First-principles data

According to DFT (PBE), Eu2SiS4 (P21/m) has a maximum local moment m_max of 6.84 Bohr magnetons, a magnetisation μ0M of 0.98 T, an abs((N_↑ − N_↓)/(N_↑ + N_↓)) at EF of 100 % and a ferromagnetic stabilization energy relative to the lowest competing magnetic order of 2 meV per magnetic atom.
According to r²SCAN+U+rVV10, Mo2IBrCl4 (Amm2) has a maximum local moment m_max of 2.11 Bohr magnetons, a magnetisation μ0M of 0.00 T and a ferromagnetic stabilization energy relative to the lowest competing magnetic order of -131.2 meV per magnetic atom.
According to DFT (r2SCAN), MnBeGe (#194) has a maximum local moment m_max of 3.65 Bohr magnetons, a magnetisation μ0M of 0.00 T, an abs((N_↑ − N_↓)/(N_↑ + N_↓)) at EF of 0.0 % and a ferromagnetic stabilization energy relative to the lowest competing magnetic order of -152 meV per magnetic atom.
According to DFT (r2SCAN), Rb₂MnBr₄ (#139) has a maximum local moment m_max of 4.46 Bohr magnetons, a magnetisation μ0M of 0.00 T and a ferromagnetic stabilization energy relative to the lowest competing magnetic order of -46 meV per magnetic atom.
At the DFT (r2SCAN) level, Na₂CuFeO₄ (#11) shows a maximum local moment m_max of 3.90 Bohr magnetons, a magnetisation μ0M of 0.00 T and a ferromagnetic stabilization energy relative to the lowest competing magnetic order of -16 meV per magnetic atom.
At the r²SCAN+rVV10 level, Li₂MnPO₃N (#31) shows a maximum local moment m_max of 3.95 Bohr magnetons, a magnetisation μ0M of 0.00 T and a ferromagnetic stabilization energy relative to the lowest competing magnetic order of -12 meV per magnetic atom.
At the r²SCAN+U level, NaMgFeF₆ (#163) shows a maximum local moment m_max of 4.13 Bohr magnetons, a magnetisation μ0M of 0.00 T and a ferromagnetic stabilization energy relative to the lowest competing magnetic order of -1 meV per magnetic atom.
According to r²SCAN+U, Fe₃O₂F₅ (#5) has a maximum local moment m_max of 4.02 Bohr magnetons and a ferromagnetic stabilization energy relative to the lowest competing magnetic order of -184 meV per magnetic atom.
At the DFT (r2SCAN) level, ThFe₂P₂ (#139) shows a maximum local moment m_max of 0.90 Bohr magnetons, a magnetisation μ0M of 0.00 T, an abs((N_↑ − N_↓)/(N_↑ + N_↓)) at EF of 0.0 % and a ferromagnetic stabilization energy relative to the lowest competing magnetic order of -154 meV per magnetic atom.
At the r²SCAN+U level, Ba₂CrF₆ (#2) shows a maximum local moment m_max of 3.10 Bohr magnetons, a magnetisation μ0M of 0.00 T and a ferromagnetic stabilization energy relative to the lowest competing magnetic order of -1 meV per magnetic atom.
At the DFT (r2SCAN) level, Sr₂Fe₂O₅ (#26) shows a maximum local moment m_max of 3.74 Bohr magnetons, a magnetisation μ0M of 0.00 T and a ferromagnetic stabilization energy relative to the lowest competing magnetic order of -285 meV per magnetic atom. Measurements on Sr2Fe2O5 (Pnma) find an ordered moment of 4.5 μB (for Fe, 77 K).
According to DFT (r2SCAN), Sr₃Mn₂Ni₄P₆ (#139) has a maximum local moment m_max of 3.57 Bohr magnetons, a magnetisation μ0M of 0.00 T, an abs((N_↑ − N_↓)/(N_↑ + N_↓)) at EF of 0.0 % and a ferromagnetic stabilization energy relative to the lowest competing magnetic order of -457 meV per magnetic atom.
According to r²SCAN+rVV10, CuF (#216) has a maximum local moment m_max of 0.06 Bohr magnetons, a magnetisation μ0M of 0.03 T and an abs((N_↑ − N_↓)/(N_↑ + N_↓)) at EF of 56 %.
According to DFT (r2SCAN), U₃HfSb₅ (#193) has a maximum local moment m_max of 2.57 Bohr magnetons, a magnetisation μ0M of 0.40 T, an abs((N_↑ − N_↓)/(N_↑ + N_↓)) at EF of 57 % and a ferromagnetic stabilization energy relative to the lowest competing magnetic order of 7 meV per magnetic atom.
At the DFT (r2SCAN) level, CdI2-type VCl₂ shows a maximum local moment m_max of 2.44 Bohr magnetons, a magnetisation μ0M of 0.00 T and a ferromagnetic stabilization energy relative to the lowest competing magnetic order of -48 meV per magnetic atom.
At the DFT (r2SCAN) level, Fe5CoB2 (I4/mcm) shows a maximum local moment m_max of 2.62 Bohr magnetons, a magnetisation μ0M of 2.07 T, an abs((N_↑ − N_↓)/(N_↑ + N_↓)) at EF of 26 % and a ferromagnetic stabilization energy relative to the lowest competing magnetic order of 169 meV per magnetic atom.
At the r²SCAN+U level, Cs3Mn5O12 (Pm) (remark: the magnetic order is undecided) shows a maximum local moment m_max of 3.33 Bohr magnetons, a magnetisation μ0M of 0.00 T and a ferromagnetic stabilization energy relative to the lowest competing magnetic order of -1.2 meV per magnetic atom.
According to DFT (r2SCAN), Fe₂Ga₅Ge (#58) has a maximum local moment m_max of 0.62 Bohr magnetons, a magnetisation μ0M of 0.09 T, an abs((N_↑ − N_↓)/(N_↑ + N_↓)) at EF of 100 % and a ferromagnetic stabilization energy relative to the lowest competing magnetic order of 11 meV per magnetic atom.
At the DFT (PBE) level, MnCoP (#62) shows a maximum local moment m_max of 2.64 Bohr magnetons, a magnetisation μ0M of 1.03 T, an abs((N_↑ − N_↓)/(N_↑ + N_↓)) at EF of 11 % and a ferromagnetic stabilization energy relative to the lowest competing magnetic order of 123 meV per magnetic atom. Experimentally, it has a saturation moment per atom of 1.01 μB (powder, magnetization).
According to r²SCAN+rVV10, NaOsO3 (R-3) has a maximum local moment m_max of 1.18 Bohr magnetons and a magnetisation μ0M of 0.00 T. Experimentally, NaOsO3 (perovskite, Pnma) has an ordered moment of 1 μB (for Os).
According to r²SCAN+U+rVV10, Fe₂NBr₃ (#71) has a maximum local moment m_max of 3.57 Bohr magnetons and a magnetisation μ0M of 0.00 T.
At the DFT (r2SCAN) level, MnCoB2 (Pmc21) shows a maximum local moment m_max of 2.19 Bohr magnetons, a magnetisation μ0M of 0.84 T, an abs((N_↑ − N_↓)/(N_↑ + N_↓)) at EF of 49 % and a ferromagnetic stabilization energy relative to the lowest competing magnetic order of 48.3 meV per magnetic atom. Experiment gives Co0.5Mn0.5B (alloy, Pnma) a saturation moment per atom of 0.4245 μB (VSM).
At the r²SCAN+rVV10 level, RhOCl₂ (#71) (remark: the magnetic order is undecided) shows a maximum local moment m_max of 0.51 Bohr magnetons, a magnetisation μ0M of 0.00 T, an abs((N_↑ − N_↓)/(N_↑ + N_↓)) at EF of 0.0 % and a ferromagnetic stabilization energy relative to the lowest competing magnetic order of -0.8 meV per magnetic atom.
According to DFT (r2SCAN), BaYb4O5 (R-3m) has a maximum local moment m_max of 0.24 Bohr magnetons, a magnetisation μ0M of 0.05 T, an abs((N_↑ − N_↓)/(N_↑ + N_↓)) at EF of 89 % and a ferromagnetic stabilization energy relative to the lowest competing magnetic order of 2 meV per magnetic atom.
At the r²SCAN+U level, Ba₄Fe₃NbO₁₂ (#166) shows a maximum local moment m_max of 3.92 Bohr magnetons, a magnetisation μ0M of 0.00 T and a ferromagnetic stabilization energy relative to the lowest competing magnetic order of -41 meV per magnetic atom.
According to DFT (r2SCAN), Li₂Cu₂F₇ (#9) has a maximum local moment m_max of 1.02 Bohr magnetons, a magnetisation μ0M of 0.00 T and a ferromagnetic stabilization energy relative to the lowest competing magnetic order of -17.6 meV per magnetic atom.
According to r²SCANh, Rb₂MnCl₅ (#123) has a maximum local moment m_max of 3.69 Bohr magnetons, a magnetisation μ0M of 0.00 T and a ferromagnetic stabilization energy relative to the lowest competing magnetic order of -61 meV per magnetic atom.
According to r²SCANh, marcasite LiO₂ has a maximum local moment m_max of 0.29 Bohr magnetons, a magnetisation μ0M of 0.00 T and a ferromagnetic stabilization energy relative to the lowest competing magnetic order of -36 meV per magnetic atom.
According to DFT (r2SCAN), TaB2 (P-6m2) has a maximum local moment m_max of 0.13 Bohr magnetons, a magnetisation μ0M of 0.07 T, an abs((N_↑ − N_↓)/(N_↑ + N_↓)) at EF of 56 % and a ferromagnetic stabilization energy relative to the lowest competing magnetic order of 14 meV per magnetic atom.
At the r²SCAN+U level, FePO₄ (#61) shows a maximum local moment m_max of 3.85 Bohr magnetons, a magnetisation μ0M of 0.00 T and a ferromagnetic stabilization energy relative to the lowest competing magnetic order of -17 meV per magnetic atom. Measurements on FePO4 (Pnma) find an ordered moment of 4.15 μB (for Fe, at 2 K, by neutron diffraction, on a powder).
At the r²SCAN+U level, FeSbO₄ (#14) shows a maximum local moment m_max of 4.03 Bohr magnetons, a magnetisation μ0M of 0.00 T and a ferromagnetic stabilization energy relative to the lowest competing magnetic order of -80.3 meV per magnetic atom.
According to DFT (PBE), RbCuMn₃S₄ (#46) has a maximum local moment m_max of 3.63 Bohr magnetons, a magnetisation μ0M of 0.00 T and a ferromagnetic stabilization energy relative to the lowest competing magnetic order of -595 meV per magnetic atom.